In experiments on SiC (P63mc), the band gap is 3.25 eV (4H, 300 K). 4H-carborundum (P63mc starting geometry) was studied in HSE06@PBE, where its calculated band gap equals 3.17 eV.

Within DFT (LDA), tetragonal Ge5S3Te2 (space group No. 139) is found to have a volume of 21.5 Å³/atom.

trigonal TaSi3C4 (space group No. 156) was studied in PET-MAD-S 1.6 (machine-learned potential), where its shear modulus (Hill average) equals 129.9 GPa, its Young's modulus (Hill average) equals 321.7 GPa, its elastic constant C11 equals 405.3 GPa, its elastic constant C12 equals 83.62 GPa, its elastic constant C13 equals 102.7 GPa and its elastic constant C33 equals 463.1 GPa.

orthorhombic In2AlGaP3As (space group No. 25) (1 GPa) was studied in SevenNet-0+D3(BJ) (machine-learned potential), where its volume equals 23.0 Å³/atom.

As measured, Li3Sb (Fm-3m) has a volume of 17.75 Å³/atom (diffraction). Within DFT-r2SCAN, Li3Sb (space group P4/mmm) is found to have a volume of 18.6 Å³/atom.

ScInGa2O6 (space group P3m1) (+1% biaxial strain in the (0001) plane) was studied in PET-OMat-S+D3(BJ) (machine-learned potential), where its energy relative to the unstrained cell equals 2.566 meV/atom and its mean in-plane stress, positive in tension equals 3.431 GPa.

BiNiO3 (space group R3c) (spins ferromagnetic) was studied in DFT-PBE, where its formation energy equals -0.93 eV/atom.

Within PET-OMAD-S (machine-learned potential), tetragonal Cs2GeBrI5 (space group No. 107) (remark: without LO-TO splitting) is found to have a highest zone-center phonon of 180 cm-1.

Within DFT-r2SCAN, TiNbO4 (space group Cmmm) is found to have a density of states within about 0.2 eV of the Fermi level of 0.558 states/eV per atom.

rhombohedral GeSi3 (space group No. 160) (biaxially strained by -3% in the (0001) plane) was studied in DFT-PBEsol, where its energy relative to the unstrained cell equals 25.13 meV/atom and its mean in-plane stress, positive in tension equals -6.643 GPa.

orthorhombic W2MoS9 (space group No. 65) (1.5 GPa) was studied in PET-OMAD-S (machine-learned potential), where its volume equals 26.5 Å³/atom.

Within PBE+D3(BJ), orthorhombic MgSiSb2 (space group No. 33) is found to have a formation energy of 0.04 eV/atom.

In the lab, unstrained Ag2Se (P212121) shows a volume of 19.80 Å³/atom (diffraction). Within PET-MAD-S 1.6 (machine-learned potential), orthorhombic disilver selenide (Ag2Se) (space group No. 19) (biaxially strained by +0.75% in the (001) plane) is found to have a volume of 20.1 Å³/atom.

tetragonal IrCoNiSi6 (space group No. 107) was studied in PET-OMat-S (machine-learned potential), where its volume equals 13.9 Å³/atom.

Within DFT-PBE, tetragonal LaPdRuSn2 (space group No. 119) ([001] axis strained uniaxially by -1.6%) is found to have a lattice constant a of 4.493 Å, a lattice constant c of 11.29 Å, a density of 8.507 g/cm³, a mean distance to the nearest neighbour of 2.807 Å, a shortest distance from La to its first shell of neighbours of 3.490 Å and a longest distance from La to its first shell of neighbours of 3.607 Å.

In the lab, AlN (P63mc) shows an electronic permittivity of 4.6. In the lab, AlN (phase not stated) shows a refractive index of 2.2 (single crystal, approximate, nearly constant over 400-600 nm). Within DFT-PBE, hexagonal aluminium nitride (AlN) (space group No. 194) (optimized from the NiAs prototype) is found to have a lowest optical phonon at the zone centre (negative if imaginary) of 183.1 cm⁻¹, a mean electronic relative permittivity of 5.325, a long-wavelength refractive index (mean over directions) of 2.308 and a birefringence (extraordinary less ordinary index) of 0.041.

monoclinic IrPd3GeSi3 (space group No. 6) was studied in DFT-PBEsol, where its volume equals 14.8 Å³/atom.

When MgZnO2 (alloy, P63mc) is measured, the band gap is 4.5 eV (film). MgZnO2 (space group P-6m2) (-2.25% biaxial strain in the (10-10) plane) was studied in GW (G0W0@PBE), where its calculated smallest direct gap equals 3.788 eV.

Within r2SCAN+D4, cubic BaCu (space group No. 221) (remark: doubtful: it includes the strain energy of another functional's geometry) is found to have an energy relative to the P63/mmc structure of 148.1 meV/atom.

KRbAu2 (space group Fm-3m) (-1.6% biaxial strain in the (001) plane) was studied in DFT-PBE, where its energy relative to the unstrained cell equals 1.517 meV/atom and its mean in-plane stress, positive in tension equals -0.384 GPa.

Within DFT-r2SCAN, cubic NiHgF3 (space group No. 221) is found to have a magnetic moment of 0.50 μB/atom.

WCoGe2Si2 (space group P4/mmm) was studied in WC, where its density of states within about 0.2 eV of the Fermi level equals 0.310 states/eV per atom.

Within DFT-PBEsol, PbHg3SeTe3 (space group P4/mmm) (at 3 GPa) is found to have a change in volume of -4.772 %.

hexagonal thallium monoselenide (TlSe) (space group No. 194) (starting prototype: wurtzite) was studied in DFT-r2SCAN, where its density of states within about 0.2 eV of the Fermi level equals 0.499 states/eV per atom, its mean Fermi velocity equals 5.649 10⁵ m/s and its energy relative to the I4/mcm structure equals 117.4 meV/atom.